According to r2SCAN+D3(BJ), C5H5NO3 (Pnma) (at 1 gigapascals) (remark: without LO-TO splitting) has an ω_max(Γ) of 3224 cm^-1. When unstrained PbO2 (P42/mnm) is measured, the volume is 13.88 Å³/atom (diffraction). At the mBEEF level, pyrite-type PbO2 (Pa-3) (+0.5% (001) biaxial strain) shows a volume of 13 Å³/atom. At the DFT-PBEsol level, defect chalcopyrite MnGa2Se4 (spiral order, spins rotating in 90° steps) shows a total magnetic moment per atom of 0.0 μB per atom. At the SevenNet-l3i5+D3(BJ) (machine-learned potential) level, HfSnSi2O8 (I-4m2) shows a volume of 11 Å³/atom. At the rev-vdW-DF2 level, ordered HfS0.5Se1.5 (P3m1) shows an elastic stiffness coefficient c13 of 8.81 GPa, an elastic stiffness coefficient c33 of 39.77 GPa, an elastic stiffness coefficient c44 of 11.87 GPa and a ν (Hill average) of 0.213. At the DFT-PBEsol level, HgSnSe (P3m1) shows a bulk modulus B0 of 30 GPa. According to OFR2, PbGe4O9 (C2) (+3.6% uniaxial strain parallel to [100]) (remark: doubtful) has a hole eff. mass (directional harmonic avg.) of 2.787 m_0. At the PBEsol+U level, Mg6TiSe8 (Fm-3m) (remark: without LO-TO splitting) shows an ω_max(Γ) of 326 cm^-1. According to DFT-PBEsol, Al2S3 (I41md) has a volume of 24 Å³/atom. At the TM level, La8In6AlTl (Fmm2) shows a near-Fermi-level density of states (DOS, window half-width ≈ 0.4 eV) of 1.234 states/eV per atom. At the rVV10 level, C2H3AuClN (P21/m) shows a volume of 14 Å³/atom. At the DFT-PBEsol level, La2CoGa8 (P4/mmm) (+2% strain along [100], no Poisson relaxation) shows a theoretical VBM–CBM gap of 0.0 eV. In experiments on unstrained SiO2 (P3221), the volume is 12.58 Å³/atom (298 K, diffraction). At the BKS (force field) level, SiO2 (P212121) (+1% (010) biaxial strain) shows a volume of 13 Å³/atom. At the SevenNet-0 (machine-learned potential) level, RbLiHgSe2 (I-4m2) shows a volume of 28 Å³/atom. At the DFT-HSE06 level, Rb3CrO4 (I-42m) (on the lattice of K3CrO4) shows a total magnetic moment per atom of 0.1 μB per atom. As measured, Fe2CoGe (F-43m) has a saturation moment per atom of 1.35 μB (polycrystal, 5 K, SQUID magnetometry at 5 T). At the DFT-r2SCAN level, inverse Heusler Fe2CoGe (remark: doubtful: the result may have an error that comes from the set-up or the analysis) shows a total magnetic moment per atom of 1.4 μB per atom. According to EAM (force field), PtCu3Al4 (P4/mmm) (remark: doubtful: it relaxed to a cell whose proportions differ from the given one's by over 8%) has a softest optical mode frequency at q = 0 (negative if unstable) of 65.32 cm^-1. According to HSE06+D3(BJ), C4H11NO2 (P21/c) (at 4.5 GPa) (remark: doubtful) has an electron effective mass of 1.25 m_0. According to DFT-HSE06, KSbF6 (R-3) (with the lattice vectors of KUF6) has a softest optical mode frequency at q = 0 (negative if unstable) of 13.63 cm^-1. At the optB88-vdW level, NiTi2Te4 (C2/m) (remark: doubtful: it includes the strain energy of another functional's geometry) shows an E_form of -0.6 eV/atom. At the rMS-RPBEl level, In3Ga3Al4P6Sb4 (Cm) shows a theoretical VBM–CBM gap of 0.0 eV. According to DFT-r2SCAN, HgPb4SSe4 (R3m) has a theoretical VBM–CBM gap of 0.9 eV. In experiments on unstrained YSi2 (phase not stated), the band gap is 0 eV (metallic, no gap). At the DFT-HSE06 level, tetragonal YSi2 (-0.5% (110) biaxial strain) shows a theoretical VBM–CBM gap of 0.0 eV. At the MACE-MPA-0 (machine-learned potential) level, Zr2Si3C5 (I-4m2) (remark: without LO-TO splitting) shows an ω_max(Γ) of 697 cm^-1.